trigonal CdGa₂SiO₆ in P3̄m1, no. 164 | PBE+D3(BJ) | formation energy per atom -1.7 eV/atom
monoclinic Cd₅MgS₆ in Cm, no. 8 | r²SCAN | formation energy per atom -0.9 eV/atom
rhombohedral Pb₂Zn₅S₆Se in R3m, no. 160 | GGA-PBEsol (remark: doubtful: it includes the strain energy of another functional's geometry) | formation energy per atom -0.6 eV/atom
Co8GeSi7 in R3 | GGA-PBEsol | formation energy per atom -0.7 eV/atom
orthorhombic Th₂ZnN₃ in Immm, no. 71 | TPSS (remark: doubtful: it includes the strain energy of another functional's geometry) | formation energy per atom -1.3 eV/atom
Sc2MgCdGa2O8 in Pm | MACE-MPA-0 (machine-learned potential) | formation energy per atom -2.6 eV/atom
CuGeO2 in P4/nmm | vdW-DF-cx (remark: doubtful: it includes the strain energy of another functional's geometry) | formation energy per atom -0.8 eV/atom
sinoite (Si₂N₂O) | RPBE | formation energy per atom -1.5 eV/atom [observed: formation enthalpy -925 kJ/mol (sinoite, 298.15 K)]
orthorhombic GeS in Cmcm, no. 63 | rev-vdW-DF2 | formation energy per atom -0.4 eV/atom [observed: GeS (orthorhombic, Pnma): formation enthalpy -69 kJ/mol]
orthorhombic perovskite LaCrO₃ | GGA-PBE (remark: not the ground state) | formation energy per atom -2.8 eV/atom [observed: formation enthalpy -1536 kJ/mol (298.15 K, from solid-state cell emf measured at 875-1175 K)]
BaAgNi2F7 in Imma | PBE+U | formation energy per atom -2.6 eV/atom
monoclinic Ge₂ScSb₃Te₄Se₄ in Cm, no. 8 | PET-OMAD-S (machine-learned potential) | formation energy per atom -0.3 eV/atom
cubic BiPb₂TaO₆ in Fm3̄m, no. 225 | GGA-PBE | formation energy per atom -1.6 eV/atom
rhombohedral ordered CdS₀.₈Se₀.₂ in R3m, no. 160 | GGA-PBE | formation energy per atom -0.6 eV/atom
TaReSe4 in P2/m | rSCAN (remark: doubtful: it includes the strain energy of another functional's geometry) | formation energy per atom -0.5 eV/atom
monoclinic IrPdGe₂ in P2₁, no. 4 | r²SCAN (remark: doubtful: it includes the strain energy of another functional's geometry) | formation energy per atom -0.2 eV/atom